Simulation summary

Q: What does PET-OMat-S (machine-learned potential) give for Pd4YB in #191?
A: The C44 is 39.35 GPa, the Poisson's ratio (Voigt–Reuss–Hill average) is 0.333, the longitudinal acoustic velocity (polycrystalline average) is 4.789 km s⁻¹, the shear sound speed (polycrystalline) is 2.395 km s⁻¹ and the Debye temperature (elastic) is 316.2 K.

Task: estimate the GGA-PBEsol result for PtHf3Si4 in #6.
Answer: density of states within about 0.2 eV of the Fermi energy 0.347 states/eV per atom

Task: estimate the r²SCAN result for TiSi2O6 in #21 (+0.75% biaxial strain in the (001) plane).
Answer: average volume per atom 15.7 Å^3/atom

Task: estimate the PET-OMAD-S (machine-learned potential) result for aluminum antimonide in #119 (remark: doubtful: the cell is unstable against strain in DFT).
Answer: arithmetic mean of the Voigt and Reuss shear moduli 24.80 GPa, aggregate Young's modulus Y (VRH) 65.87 GPa, C11 88.39 GPa, C12 65.71 GPa, C13 43.76 GPa and C33 93.56 GPa
Measurements on AlSb (F-43m) find a shear modulus of 31.9 GPa. Measurements on AlSb (zincblende, F-43m) find a Young's modulus of 79.4 GPa (isotropic polycrystal average).

Q: What does rSCAN give for HgCd4S2Te3 in #8?
A: The conduction-band effective mass is 0.07 m₀.

Task: estimate the MACE-MPA-0 (machine-learned potential) result for BaCaTi2O6 in Amm2.
Answer: ΔEf -3.24 eV per atom

Task: estimate the MACE-MPA-0 (machine-learned potential) result for Mg3ZnO4 in R-3m (remark: without LO-TO splitting).
Answer: highest phonon wavenumber at q = 0 (without LO–TO splitting) 579 1/cm

Q: What does GGA-PBE give for WMoN2 in P-3m1 (+2.4% biaxial strain in the (0001) plane, other dimensions held)?
A: The calculated E_gap is 0.00 eV.

Q: What does PET-MAD-S 1.6 (machine-learned potential) give for GST-225 in #8?
A: The ΔEf is -0.05 eV per atom.
In experiments on Ge2Sb2Te5 (layered tetradymite-like, P-3m1), the formation enthalpy is -96.16 kJ/mol (298 K, silver-saturated, extrapolated from 455-505 K, EMF of galvanic cells).

Task: estimate the GGA-PBEsol result for MgZn5O6 in Cm (-0.75% biaxial strain in the (001) plane).
Answer: conduction-band effective mass 0.20 m₀

Q: What does SCAN give for zinc(II) oxide in #216 (-4.5% biaxial strain in the (110) plane)?
A: The calculated E_gap is 1.06 eV.
Measurements on unstrained ZnO (zinc blende, F-43m) find a band gap of 3.27 eV.

Task: estimate the MACE-MPA-0 (machine-learned potential) result for GeC3O8 in #5 (+1.5% biaxial strain in the (001) plane).
Answer: average volume per atom 9.6 Å^3/atom

Task: estimate the GGA-PBE result for Ru4GeSi3 in #146 (+1.5% uniaxial strain along [0001]).
Answer: strain energy 2.806 meV/atom and longitudinal stress in uniaxial tension (+) or compression (−) 4.458 GPa

Task: estimate the LDA result for elpasolite cesium lithium lanthanum bromide in #225.
Answer: calculated Eg^dir 4.016 eV

Q: What does PW91 give for wurtzite SiGe (-4.5% uniaxial strain along [11-20], other dimensions held) (remark: doubtful: the gap is so narrow that the bands may be crossed or inverted)?
A: The calculated E_gap is 0.05 eV.
When Si0.5Ge0.5 (alloy, amorphous) is measured, the optical gap is 1.45 eV (film, hydrogenated a-Si,Ge:H, about 50 at.% Ge, glow discharge, Tauc plot).

Q: What does r²SCAN give for CoWTa in #156?
A: The calculated E_gap is 0.00 eV.